First-principles data

Calculations on Ca$_{2}$Mg$_{3}$Al (R-3m) with r²SCAN+rVV10 yield a bulk elastic modulus of 37 GPa.
With r²SCAN, we obtain for the (100) half-Heusler ZrRuTe surface a specific surface energy of 1.63 J/m^2.
With DD-r²SCANH with spin-orbit coupling, we obtain for RbSbF$_{5}$ (P1) a DD-r²SCANH E$_{g}$(min. direct) − E$_{g}$(fundamental) of 0.72 eV.
Calculations on Nb2CuSi2 (P4/mbm) (elements: metals) with r²SCAN yield a lowest energy change on exchanging the positions of two dissimilar atoms of 0.07 eV.
Calculations on AgCuCdGeSe$_{4}$ (I-4) with HSE yield a calculated minimum direct energy gap of 0.82 eV and a calculated band gap with SOC of 0.73 eV.
Calculations on Hf$_{2}$Ni$_{7}$ (C2/m) with r²SCAN yield a formation enthalpy of -0.43 eV per atom. When it is measured, the formation enthalpy is -396.9 kJ/mol (298 K, direct synthesis calorimetry).
With r²SCAN, we obtain for La$_{2}$CuInS$_{5}$ (Pnma) a bulk elastic modulus of 81 GPa.
Calculations on the (011) surface of Ni3RuGe4 (Pm) (no spin) with r²SCAN yield a specific surface energy of 1.45 J/m^2.
With r²SCAN+rVV10, we obtain for Ag$_{2}$Te$_{2}$Se (R-3m) a bulk elastic modulus of 60 GPa.
Calculations on a substitutional titanium impurity at the niobium site in CaNbO$_{4}$ (P-1) with r²SCAN, against HSE06's band edges yield a donor ionisation energy (E$_{C}$ − E$_{D}$) of 4.41 eV.
Calculations on HoMnO4 (I41/amd) with r²SCAN+rVV10 yield a splitting between the lowest and next conduction bands at the conduction band minimum of 0.70 eV, a closest approach in energy of the top valence band to the next lower band around the VBM of 0.29 eV, a minimum eigenvalue of the hole effective-mass tensor of 4.36 m_0, a hole effective mass in the heaviest direction of 4.50 m_0, a depth of the highest opposite-spin valence state below the valence band maximum of 0.00 eV and a vertical energy spacing from the valence band edge to the next band below of 0.64 eV.
With r²SCAN, we obtain for the (213) MoZnAl$_{2}$ surface (I4/mmm) a work function φ of 4.32 eV.
With HSE, we obtain for K4SnSe4 (Pnma) a calculated band-gap energy of 2.67 eV.
Calculations on the (11-1) C$_{6}$H$_{6}$O$_{8}$N$_{4}$F$_{4}$ surface (P2$_{1}$/c) with r²SCAN+rVV10 yield a specific surface energy of 0.22 J/m^2.
With r²SCAN+rVV10, we obtain for BaIrGa$_{3}$ (I4mm) a ρ of 8.39 g/cm³, an energy relative to competing phases of 88 meV atom⁻¹, a cohesion energy of 4.29 eV per atom and a density of states at the Fermi level of 0.53 per eV per atom.
Calculations on ZrCoSn (P-62m) with r²SCAN yield a calculated band-gap energy of 0.00 eV.
Calculations on the (210) Zr$_{5}$RuSb$_{2}$ surface (Pbcn) with GGA-PBEsol yield a work function φ of 3.91 eV.
Calculations on Ru$_{7}$IrO$_{16}$ (Immm) with r²SCAN yield a ρ of 7.62 g/cm³, an energy relative to competing phases of 0 meV atom⁻¹, a cohesion energy of 5.19 eV per atom and a density of states at the Fermi level of 0.35 per eV per atom.
With r²SCAN, we obtain for the (311) HfGe$_{2}$O$_{6}$ surface (Pbcn) a specific surface energy of 1.33 J/m^2.
Calculations on Ba$_{2}$NpMoO$_{6}$ (I4/m) with HSE yield a calculated band-gap energy of 0.84 eV.
Calculations on B1 lead monotelluride with r²SCAN+rVV10 yield a shear modulus G of 28 GPa and a Young's modulus E of 69 GPa. Experiment gives it a shear modulus of 21.1 GPa (300 K, from measured sound speeds, ultrasonic pulse-echo) and a Young's modulus of 54.1 GPa (300 K, from measured sound speeds, ultrasonic pulse-echo).
Calculations on the (111) MgNi$_{2}$P surface (Pnma) (non-spin-polarized) with r²SCAN yield a work function φ of 4.35 eV.
Calculations on the (021) calcium yttrium aluminate surface (Cmcm) with r²SCAN yield a specific surface energy of 1.52 J/m^2.
With r²SCAN, we obtain for a fluorine interstitial defect in Ta$_{3}$SiC$_{2}$ (P6$_{3}$/mmc) (remark: with the framework broken) a binding energy of a single interstitial F atom of 1.53 eV.
Calculations on Cd$_{3}$BeTe$_{4}$ (P-43m) with r²SCAN+rVV10 yield a magnetic moment per atom of 0.00 Bohr magnetons per atom.
With the study of a defect (r²SCAN, against HSE06's band edges), we obtain for a substitutional indium impurity at the bismuth site in Bi$_{2}$Mg$_{4}$O$_{9}$ (P-3c1) a defect formation enthalpy at mid-gap E$_{F}$ under the growth conditions most favourable to the defect of 3.06 eV.
Calculations on the (211) TiPtZn$_{2}$ surface (Fm-3m) with r²SCAN yield a work function φ of 4.33 eV.
Calculations on the (131) surface of Sc2Ir3Al (Cmmm) with r²SCAN yield a work function φ of 4.35 eV.
Calculations on Fe5Si (P-3m1) with r²SCAN yield a particle elongation (Gibbs–Wulff construction) of 1, a flatness of the equilibrium crystal habit of 1, a weighted surface energy γ̄ (Wulff shape) of 2.356 J/m^2, a formation energy of a 5 nm nanoparticle of 0.053 eV per atom and a sphericity Ψ of the equilibrium particle shape of 0.97.
Calculations on Ga$_{2}$TeSe$_{2}$ (Cc) with r²SCAN+rVV10 yield a calculated band-gap energy of 0.93 eV.
Calculations on CdSnSbP (Cc) with HSE yield a magnetic moment per atom of 0.00 Bohr magnetons per atom.
With r²SCAN, we obtain for Sm$_{2}$Pt$_{9}$Al$_{3}$ (C2/c) (remark: 4f moments left out) a magnetic moment per atom of 0.00 Bohr magnetons per atom.